Simulation summary

## Sr2Ag2AsPO8 in Amm2
DFT-PBEsol results
volume: 14.4 Å³/atom

## ZrTaSi in I4/mmm
DFT-r2SCAN results
density of states within about 0.2 eV of the Fermi level: 0.471 states/eV per atom
Drude plasma energy (mean over directions): 4.206 eV
Drude plasma energy (in the basal plane): 4.544 eV
Drude plasma energy (along c): 3.431 eV
resistivity times mean free path, ρλ (mean over directions): 15.85 10⁻¹⁶ Ω m²
resistivity times mean free path, ρλ (in the basal plane): 14.23 10⁻¹⁶ Ω m²

## BaCaSnBi in Pmmm, #47
PET-OMAD-S (machine-learned potential) results
lowest optical phonon at the zone centre (negative if imaginary): 51.75 cm⁻¹

## D03 Fe$_{3}$Ge, -2.4% [111] uniaxial strain
DFT-r2SCAN results
net magnetic moment: 1.78 μB/atom
experiment: unstrained Fe3Ge (Fm-3m): saturation moment per atom 1.323 μB (saturation magnetisation)

## CaZr2TeO8 in Cmmm, -3% biaxial strain in the (001) plane
r²SCAN+rVV10 results
calculated smallest direct gap: 3.565 eV

## alpha′-CoFe
DFT-PBEsol results
density of states within about 0.2 eV of the Fermi level: 0.784 states/eV per atom
mean Fermi velocity: 3.761 10⁵ m/s
spin polarisation near the Fermi level: -60.27 %
largest spin moment on one atom: 2.742 μB
experiment: ordered moment 3 μB (CuZn type, for Fe, ordered state)

## A-Gd$_{2}$O$_{3}$, (10-10) plane strained biaxially by -2.4%
DFT-HSE06 results
largest spin moment on one atom: 6.921 μB
energy relative to the unstrained cell: 7.077 meV/atom
mean in-plane stress, positive in tension: -3.395 GPa

## BSeF in Amm2, #38
HSE06+D3 results
remark: without LO-TO splitting
highest zone-center phonon frequency: 1347 cm-1